{"formula": "Cu₂OSe", "sg": "No. 5", "xc": "RPBE", "remark": "doubtful: it includes the strain energy of another functional's geometry", "enthalpy of formation [eV/atom]": -0.14}
{"formula": "IrPd", "sg": "No. 123", "case": "1/1 superlattice", "xc": "PET-OMAD-S (machine-learned potential)", "enthalpy of formation [eV/atom]": 0.17}
{"formula": "Al₂PBr", "sg": "No. 31", "xc": "PBE+D3", "directionally averaged hole effective mass (harmonic mean) [mₑ]": 1.367}
{"formula": "Cu3Sn", "sg": "P63/mmc", "xc": "PBE", "volume per atom [Å^3/atom]": 14.7, "experiment": "Cu3Sn (Cmcm): volume 14.27 Å³/atom (293 K, diffraction)"}
{"formula": "ordered In₀.₅Ga₀.₅Te", "case": "two-dimensional crystal, two monolayers stacked with a 180° twist, tellurium above indium", "xc": "r²SCAN+D3(BJ)", "binding energy per unit area between the two layers [J/m^2]": 0.237}
{"formula": "ordered In₀.₅Ga₀.₅Se₀.₅Te₀.₅", "case": "two-dimensional crystal", "xc": "LDA", "remark": "doubtful", "ionization potential (IP) [eV]": 5.12}
{"formula": "MoSSe", "case": "two-dimensional crystal, bilayer, parallel stacking, S over Se", "xc": "LDA", "binding energy per unit area between the two layers [J/m^2]": 0.160}
{"formula": "PtS₂", "case": "two-dimensional crystal, bilayer, 180° twist, S above subsurface S", "xc": "PBE+D3(BJ)", "remark": "doubtful", "ionization potential (IP) [eV]": 5.66}